First-principles data

SnSeTe in Pnma, (010) surface, 6.0 Å film by hybrid DFT (HSE06) => computed minimum direct energy gap 1.331 eV
In4Ga3PAs6 in P1, #1, neutral In vacancy (site 1 of 4), simulation box of 28 atoms by mTASK (remark: doubtful: the moment doesn't fit the electron count, so bands are partly filled on this k-mesh) => total spin magnetic moment of the cell 1.543 μB, largest single-site spin moment (m_max) 0.297 μB
Li2PdSb in F-43m, #216, neutral Li vacancy (next to 4 Li and 4 Pd), simulation box of 32 atoms by hybrid DFT (HSE06) => density of states within about 0.4 eV of the Fermi energy 0.289 states/eV per atom
CaPd6In6 in C2/m, #12 by rev-vdW-DF2 => density of states within about 0.4 eV of the Fermi energy 0.470 states/eV per atom
CaI2, Se-for-I substitution in a sheet, 1-in-24 replacement by hybrid DFT (HSE06) (remark: doubtful) => electron affinity χ 5.54 eV
Hf2TiCrN4(100) surface in I-4m2, #119, thickness t = 10.9 Å by DFT-PBEsol => density of states within about 0.2 eV of the Fermi energy 0.389 states/eV per atom, spin polarization around the Fermi energy 7.73 %, largest single-site spin moment (m_max) 2.607 μB
LiScIrSb(110) surface in F-43m, #216, thickness t = 9.0 Å by DFT-PBEsol => E_surf 1.27 J/m²
ScCu4P2 in R-3m, #166 by MACE-MPA-0 (machine-learned potential) => arithmetic mean of the Voigt and Reuss shear moduli 23.07 GPa, modulus of elasticity (Hill average) 64.83 GPa, single-crystal elastic constant C11 195.3 GPa, single-crystal elastic constant C12 129.6 GPa, single-crystal elastic constant C13 65.14 GPa, single-crystal elastic constant C33 147.8 GPa
Mg7YZn5 in Cm, #8, neutral Zn vacancy (12-fold site), 26-atom supercell, referenced to the pure elements by r2SCAN-L (remark: doubtful: it includes the strain energy of another functional's geometry) => E_f 1.24 eV
Pd9CuIn2 in P4/mmm, #123, neutral Pd vacancy (site 4 of 4), simulation box of 24 atoms by DFT (r2SCAN) => density of states within about 0.4 eV of the Fermi energy 0.731 states/eV per atom
LaCoN3(010) surface in C2/m, #12, thickness t = 6.0 Å by HISS => electron affinity χ 2.16 eV
YRhAu2 in P4/mmm, #123, neutral Au vacancy, 32-atom supercell, referenced to the pure elements by r2SCAN+SOC (remark: doubtful) => E_f 1.33 eV
L12 TiRh3(111) surface, thickness t = 8.8 Å by optB88-vdW => vacuum work function 4.65 eV
FePt5(110) surface in P4/mmm, #123, thickness t = 7.7 Å by DFT (LDA) (remark: doubtful) => density of states within about 0.2 eV of the Fermi energy 1.252 states/eV per atom
Ca2Zn3In(010) surface in Cm, #8, thickness t = 4.5 Å by r2SCAN+D3(BJ)-ATM => vacuum work function 3.30 eV
Co2NiAl in I-4m2, neutral Ni-on-Co antisite (site 2 of 2), 32-atom cell by PBEsol+DMFT => maximum PM-phase persistent d-shell moment 0.907 μB, largest instantaneous d-shell magnetic moment 1.603 μB
Sr2InGa3O8 in R-3m by DFT (r2SCAN) => harmonic mean of the directional hole effective masses 4.019 m₀, arithmetic mean of the Voigt and Reuss shear moduli 29.47 GPa, modulus of elasticity (Hill average) 82.78 GPa, formation energy referenced to the Fd-3m phases of SrIn2O4 and SrGa2O4 4.677 meV per atom, Poisson's ratio (Hill) 0.405, polycrystalline longitudinal sound velocity 5.699 km/s
InNiGe in F-43m, (110) surface, 8.4 Å film by DFT-PBEsol => vacuum work function 4.54 eV
GdP, (001) film, t ≈ 8 Å, outermost Gd atoms replaced with Y by DFT-PBEsol => mean nearest-neighbor separation 2.778 Å, z_max − z_min of the atomic positions 5.690 Å, nearest-neighbour separation between a substitutional atom and the host film 2.727 Å
InAsS3 in Pnma, #62 by DFT (LDA) => computed largest gap near E_F 0.784 eV, computed HOMO-LUMO gap 0.784 eV
AgSbS2(010) surface in P2/c, #13, thickness t = 11.4 Å by MS1 => electron affinity χ 3.60 eV
aragonite (CaCO3), (001) surface, thickness t = 4.0 Å by PET-OMat-S (machine-learned potential) => E_surf 0.53 J/m²; vs observed: CaCO3 (R-3c): surface energy = 0.23 J/m² (single crystal, 298 K)
Ag3CuIn4Te8 in P-4, Si substituting for In (site 2 of 3), 1 in 8 by hybrid DFT (HSE06) => computed largest gap near E_F 0.672 eV, computed HOMO-LUMO gap 0.000 eV
wolframite-type InVO4 in P2/c, #13, Hf-for-In substitution, 1-in-4 replacement by DFT-PBEsol => total spin magnetic moment of the cell 1 μB, largest single-site spin moment (m_max) 0.262 μB
Cs2PdTeO6 in P-3m1, #164 by hybrid DFT (HSE06) => computed minimum direct energy gap 4.133 eV
ordered Bi2S0.5Se2.5 in Cm, #8 by GLLB-SC => electron band mass 0.19 m₀
ordered Cs0.5K0.5Au in P4/mmm, #123 by BLYP => volume 41.3 Å3/atom
LuScTa2O8 in C2, #5 by MACE-MPA-0 (machine-learned potential) => volume 11.7 Å3/atom
In3PAs2(10-10) surface in P-3m1, #164, thickness t = 3.4 Å by DFT-PBEsol => computed VBM–CBM gap 0.00 eV; vs observed: bulk In3PAs2 (alloy, F-43m): band gap = 0.7 eV (0 K, transmission edge and photoluminescence)
Ta8Nb2C7S in Cc, #9, well-separated dopants by DFT (r2SCAN) => shortest S–S distance 5.490 Å
CsAcSSe in R3m, #160, neutral interstitial Cu atom, simulation box of 28 atoms by hybrid DFT (HSE06) (remark: doubtful: the k-mesh, or the interpolation on it, may be too coarse) => computed largest gap near E_F 3.029 eV, total spin magnetic moment of the cell 1 μB, largest single-site spin moment (m_max) 0.029 μB
Ba3NiN2O in P4/mmm, P substituting for N, 1 in 8 by DFT-PBEsol (remark: doubtful) => largest single-site spin moment (m_max) 0.924 μB